According to r2SCAN, Th2Se3 (space group P42/nmc, tetragonal) has a volume of 27 Å³/atom.
According to r2SCAN, SrCaLu2O5 (space group Pbam) has a density of 7.24 g/cm³ and a cohesive energy of 6.48 eV/atom.
According to r2SCAN, LiSiBO4 (space group I-4, tetragonal) has an energy of formation of -2.7 eV/atom.
At the r²SCAN+U level, FeTaO4 (space group I41md, tetragonal) shows a largest altermagnetic splitting of 0.60 eV, a mean altermagnetic splitting of 0.107 eV and a lead of the best altermagnetic order over the best other of 13.2 meV per magnetic atom.
According to r²SCAN+rVV10, Mn3P2 (space group P42/nmc, tetragonal) has a net moment of 0.0 μB/atom.
At the r2SCAN level, Fe2Co (space group P-3m1, trigonal) shows a density of 8.27 g/cm³, an energy above competing phases of 6 meV/atom, a cohesive energy of 4.84 eV/atom and a states at Fermi level of 0.39 per eV per atom.
According to r2SCAN, Y2Co2Pd (space group I4/mmm, tetragonal) has a volume of 19 Å³/atom.
According to r2SCAN, Mg12Co3Ru5 (space group R3, rhombohedral) has a density of 4.99 g/cm³, an energy above competing phases of 61 meV/atom, a cohesive energy of 3.33 eV/atom and a states at Fermi level of 0.43 per eV per atom.
According to r2SCAN, Li4BaAl2P4 (space group Immm, orthorhombic) has an energy of formation of -0.9 eV/atom.
According to r2SCAN, MnAs (space group Fm-3m, cubic) has a bulk modulus of 82 GPa. Measurements on MnAs (P63/mmc) find a bulk modulus of 28.8 GPa (single crystal, Reuss value from compliances measured by Dörfler and Bärner).
At the PBEsol level, zinc-blende FeN (space group F-43m) shows an energy of formation of -0.3 eV/atom.
At the r²SCAN+U+rVV10 level, Bi2CoSnO6 (space group P21/c) shows a largest atomic moment of 2.58 μB, a magnetisation of 0.00 T and a lead of parallel spins over the best other order of -10 meV per magnetic atom.
At the r²SCAN+U level, Mg2MoO4 (space group P4122, tetragonal) shows a largest atomic moment of 1.08 μB, a magnetisation of 0.00 T and a lead of parallel spins over the best other order of -44 meV per magnetic atom.
At the r2SCAN level, MnPtGa4 (space group R-3m) shows a largest atomic moment of 3.28 μB, a magnetisation of 0.00 T, a size of the spin polarisation at Fermi level of 0.00 % and a lead of parallel spins over the best other order of -27.5 meV per magnetic atom.
At the full matrix elements in PBEsol, on HSE06's bands level, LiGaAl2As2Se2 (space group P-4m2) (carriers: holes) shows a hole mobility from full matrix elements of 80 cm²/(V s).
At the r²SCAN+U level, FeSi2O6 (space group C2/c, monoclinic) shows a largest atomic moment of 3.34 μB, a magnetisation of 0.00 T and a lead of parallel spins over the best other order of -95 meV per magnetic atom.